Computed values

[DFT-LDA] Ag1 C4 In1 N4 (space group P-43m, no. 215) (remark: without LO-TO splitting): top zone-centre optical mode = 2258 cm⁻¹
[DFT-LDA] Hf1 S2 Se2 Te2 Zr2 (space group Cm, no. 8), (001) plane strained biaxially by +2.4%, remaining dimensions unchanged: DOS within ~0.2 eV of EF = 0.136 states/eV per atom
[HSE] Ba4 Br1 Sb1 Te2 (space group I4/mmm, no. 139): V/N = 43.1 Å³ per atom
[r²SCAN] Cd1 S1 Te3 Zn3 (space group Amm2, no. 38): V/N = 27.7 Å³ per atom
[HSE06+D3(BJ)] Mo1 Se3 Te1 V1 (space group P3m1, no. 156): V/N = 19.8 Å³ per atom
[optB88-vdW] Ag1 Pd1 Y2 (space group P4/mmm, no. 123), (110) in-plane biaxial strain of +1%: V/N = 23.0 Å³ per atom
[GGA-PBEsol] C1 Si1 (space group Imm2, no. 44) (remark: without LO-TO splitting): top zone-centre optical mode = 918 cm⁻¹ [measured: C1 Si1 (3-layer polytype, F-43m): highest zone-centre phonon 795 cm⁻¹ (Raman)]
[HSE06+D3(BJ)] As1 Hg2 I2 (space group P-1, no. 2), P = 4 GPa: calculated bandgap = 1.47 eV